Calculated properties

We ran rMS-RPBEl on Cu2LaP2(10-11) [No. 164] (12.1 Å film) and found that its DOS near E_F (about ±0.2 eV) is 0.665 states/eV per atom.
When the (110) surface of Pt4Ag5 [I4/mmm] (12.0 Å film) is calculated with PBEsol, the DOS near E_F (about ±0.2 eV) is 0.684 states/eV per atom.
When the point defect V_Ni^× (next to 8 Al) in Al6Ni3Pt2Ir [No. 99] (48-atom cell, from the pure elements) is calculated with r2SCAN+rVV10, the defect formation enthalpy ΔH_f is 1.11 eV.
When the point defect V_Ge^× (site 1 of 2) in Al2Ge2O7 [No. 11] (44-atom cell) is calculated with r²SCAN, the mean outward relaxation of the nearest neighbours around the defect is -0.006 angstrom and the largest displacement magnitude among host-lattice atoms is 0.676 angstrom.
We ran LDA on the point defect Ti_La in LaCN2F [No. 63] (1 in 6) (remark: doubtful: it includes the strain energy of another functional's geometry) and found that its substitution energy is 4.47 eV.
We ran PBEsol on Al4AgLaGe2(10-10) [No. 166] (4.9 Å film) and found that its DOS near E_F (about ±0.2 eV) is 0.617 states/eV per atom.
We ran PBEsol on GeC3 [No. 115] and found that its K_0 is 272 GPa.
When ordered Hg0.25Zn0.75S(11-20) [No. 156] (3.9 Å film) is calculated with PBEsol, the IP is 6.02 eV.
When the (101) surface of Ba8Ca [I4/mmm] (11.2 Å film) is calculated with MS-B86bl, the vacuum work function is 2.06 eV.
We ran TM on rutile MgF2(100) [No. 136] (13.9 Å film) (remark: doubtful: it includes the strain energy of another functional's geometry) and found that its specific surface energy is 0.98 J m⁻².
When HfTiO4 (orthorhombic alpha-PbO2 type, disordered, Pbcn) is measured, the formation enthalpy is -2034 kJ/mol (powder, 298 K, oxide-melt solution calorimetry with tabulated oxide enthalpies). We ran PBEsol on ordered Hf0.5Ti0.5O2 [No. 109] and found that its formation energy is -3.29 eV per atom.
When the (001) surface of SrP2 [P21/c] (5.9 Å film) is calculated with r²SCAN, the EA is 3.17 eV.
When the point defect Rh_Cd in SnCdP2 chalcopyrite (1 in 8) is calculated with MACE-MPA-0 (machine-learned potential), the substitution energy is 0.05 eV.
We ran PBEsol+DMFT on Fe2Sc3Mg(110) [No. 123] (4.4 Å film) and found that its largest long-lived d-shell local moment in the paramagnetic state is 0.459 μ_B, its largest unscreened (instantaneous) d-shell local moment is 1.816 μ_B and its quasiparticle mass enhancement is 1.173.
When a (11-20)-oriented film of CoFe2Mn (about 7 Å thick, with Ni for the outermost Mn) is calculated with r²SCAN (remark: doubtful), the vacuum work function is 4.15 eV.
We ran vdW-DF2 on HgZnO2 [R-3m] and found that its calculated energy band gap is 0.85 eV.
We ran HSE06 on Ti4CoSn [P4/mcc] and found that its calculated energy band gap is 0.00 eV.
We ran HSE06 on the point defect Ba_Sr in AuSrSi [No. 164] (1 in 18) and found that its DOS near E_F (about ±0.4 eV) is 0.559 states/eV per atom.
We ran GAM on CoSc2SiGe(010) [No. 12] (7.9 Å film) and found that its DOS near E_F (about ±0.2 eV) is 1.006 states/eV per atom.
We ran HSE12 on Ta3Zr2Ge4 [No. 14] and found that its DOS near E_F (about ±0.4 eV) is 0.271 states/eV per atom.
When AlPd2Sr(10-10) [No. 166] (10.0 Å film) is calculated with r²SCAN, the specific surface energy is 1.22 J m⁻².
When ScBaP(100) [No. 129] (10.5 Å film) is calculated with PET-MAD-S 1.6 (machine-learned potential), the specific surface energy is 0.81 J m⁻².
We ran MACE-MPA-0 (machine-learned potential) on the point defect Ga_In^× (next to 4 As) in GaIn3As3Sb [No. 38] (32-atom cell, from the pure elements) and found that its defect formation enthalpy ΔH_f is -0.01 eV.
We ran r²SCAN on CoMn4Ti5(110) [No. 123] (6.2 Å film) (remark: doubtful) and found that its ⟨d_NN⟩ is 2.559 angstrom, its extent of the slab's atomic coordinates along the surface normal is 4.568 angstrom and its shortest interatomic distance d_min is 2.411 angstrom.
We ran HISS on IrBaSbO6 [No. 149] and found that its magnetic moment is 0.22 μ_B/atom.
We ran r²SCAN on L12 Rh3Nb(311) (4.6 Å film) and found that its specific surface energy is 2.77 J m⁻².
We ran GAM on a sheet of Sb2AsS2 and found that its IP is 4.39 eV.
We ran r2SCAN-L on In8Al2As8BiSb [No. 6] and found that its formation energy is -0.31 eV per atom.
We ran SOGGA on the point defect F_i^× in TiZr2S2Se4 [No. 156] (36-atom cell, from the pure elements) (remark: doubtful: it includes the strain energy of another functional's geometry) and found that its defect formation enthalpy ΔH_f is -2.11 eV.
When Mg5Pd4Sn [P4/mmm] is calculated with OFR2, the DOS near E_F (about ±0.4 eV) is 0.307 states/eV per atom.
We ran MACE-MPA-0 (machine-learned potential) on PdRhAg [P2/m] and found that its cell volume per atom is 15.8 Å3/atom.
When Ca substituting for Mg in MgFeBi2O6 [R3] (1 in 4) is calculated with BEEF-vdW (remark: doubtful: it includes the strain energy of another functional's geometry), the substitution energy is -0.26 eV.